Computed values

Within r²SCAN+D4, CsKAuCl (R3m) is found to have an average volume per atom of 38.7 A^3/atom.
Within HSE06 hybrid DFT, CaMgZn2Al (I-4m2) is found to have a density of states within about 0.2 eV of the Fermi energy of 0.408 states/eV per atom, an elastic stiffness c11 of 40.02 GPa, an elastic stiffness c12 of 55.08 GPa, an elastic stiffness c13 of 48.75 GPa, an elastic stiffness c33 of 59.91 GPa and an elastic stiffness c44 of 29.30 GPa.
La3ScO6 (R-3) was studied in HSE06 hybrid DFT, where its enthalpy of formation equals -3.58 eV per atom.
Within HSE06 hybrid DFT, In2Al2P3As (P-4m2) (+1.5% uniaxial strain along [110]) (remark: without LO-TO splitting) is found to have a top zone-centre optical mode of 421 1/cm.
Within DFT (PBEsol), YAgSn2S4 (P2/m) (remark: doubtful) is found to have a directional harmonic mean hole mass ⟨1/m_h*⟩⁻¹ of 0.253 m0.
Within vdW-DF2, Sc3PdAl3Si2 (P-62m) is found to have an enthalpy of formation of -0.67 eV per atom.
Rb2BaSn2Te4 (C2/m) was studied in r2SCAN meta-GGA (remark: without LO-TO splitting), where its top zone-centre optical mode equals 160 1/cm.
NbVRuC (P-3m1) was studied in MACE-MPA-0 (machine-learned potential) (remark: without LO-TO splitting), where its top zone-centre optical mode equals 603 1/cm.
Hf3ZrCN3 (Pm-3m) was studied in DFT (PBEsol), where its Poisson's ratio ν_H in the Hill approximation equals 0.231, its speed of sound (longitudinal, polycrystalline) equals 6.568 km/s, its transverse acoustic velocity v_T in polycrystalline form equals 3.886 km/s and its Θ_D (elastic) equals 565.1 K.
MoPt3 (Pmmm) was studied in DFT-LDA, where its density of states within about 0.2 eV of the Fermi energy equals 0.743 states/eV per atom and its mean carrier speed at the Fermi energy equals 5.187 10⁵ m/s.
Within DFT (PBEsol), Zr3Sn (P63/mmc) is found to have a lowest ω_opt(Γ) (< 0 if imaginary) of 47.42 1/cm.
ScBiO3 (Cc) was studied in MACE-MPA-0 (machine-learned potential), where its enthalpy of formation equals -2.52 eV per atom.
ZrTiCo2Cu2In2 (P-4m2) was studied in DFT (PBEsol), where its lowest ω_opt(Γ) (< 0 if imaginary) equals 62.93 1/cm.
Within CHGNet 0.3.0 (machine-learned potential), wurtzite InP (P63mc) (-1.6% biaxial strain in the (11-20) plane) is found to have an E_strain of 1.091 meV atom⁻¹ and a mean in-plane stress σ_∥ (positive = tensile) of -0.374 GPa.
Within r²SCAN+D3(BJ)-ATM, SrMgO2 (P3121) (remark: without LO-TO splitting) is found to have a top zone-centre optical mode of 668 1/cm.
Pb3SnS4 (P4/mmm) was studied in r²SCAN-L, where its average volume per atom equals 26.3 A^3/atom.
Within HSE06 hybrid DFT, SiSn (P63mc) (under biaxial strain of -1.5% in the (0001) plane, other dimensions fixed) (remark: without LO-TO splitting) is found to have a top zone-centre optical mode of 369 1/cm.
Ca3Sn2PbTe6 (C2/m) (+0.5% biaxial strain in the (001) plane) was studied in HSE06 hybrid DFT, where its largest Te–ligand distance in the first coordination shell equals 3.255 Å and its strain along the (001) plane normal equals -0.301 %.
Within SOGGA11, Fr2LaInI6 (Fm-3m) is found to have an average volume per atom of 68.3 A^3/atom.
Within GFN1-xTB (tight binding), luzonite-type InGa3N4 (+1% [110] uniaxial strain) is found to have an average volume per atom of 13.9 A^3/atom.
SrAg2Si2 (I4/mmm) was studied in HSE06 hybrid DFT, where its calculated band gap equals 0.00 eV.
Co4P4Se3S (R3) was studied in r²SCAN+rVV10, where its m_e* equals 4.09 m0.
Within HISS, Sc2NbZn (P4/mmm) is found to have a density of states within about 0.2 eV of the Fermi energy of 0.526 states/eV per atom and a mean carrier speed at the Fermi energy of 4.356 10⁵ m/s.
Within DFT (PBEsol), InGeO3 (P-31m) is found to have a K_0 of 108 GPa.
Within PBEsol+D3(BJ), Ca2Al2Se5 (P-3m1) is found to have an enthalpy of formation of -1.29 eV per atom.
Cd2SSe (I41/amd) (-0.75% biaxial strain in the (001) plane) was studied in HISS, where its calculated band gap equals 1.00 eV.
Cu2Ga2STe3 (C2) was studied in PET-OMat-S+D3(BJ) (machine-learned potential) (remark: without LO-TO splitting), where its top zone-centre optical mode equals 301 1/cm.
Within HSE06 hybrid DFT, W2S3Se (Imm2) is found to have a calculated band gap of 0.00 eV.
MgCd2ZnO4 (Cm) was studied in DFT (PBEsol), where its Θ_D (elastic) equals 306.6 K.
LaCN2F (Cmcm) was studied in DFT (PBEsol), where its average volume per atom equals 12.9 A^3/atom.
NiAs-type PtBi (P63/mmc) was studied in HSE06 hybrid DFT, where its average volume per atom equals 22.8 A^3/atom. Experimentally, PtBi (P63/mmc) has a volume of 22.13 Å³/atom (diffraction).
Within r2SCAN meta-GGA, TiCo2Al2 (I4/mmm) is found to have a unit cell dimension a of 2.836 Å, a cell length c of 16.61 Å, a density ρ of 5.463 g/cm^3, a mean distance to the closest neighbouring atom of 2.525 Å and a mean Ti–neighbor distance (12 nearest neighbors) of 2.831 Å.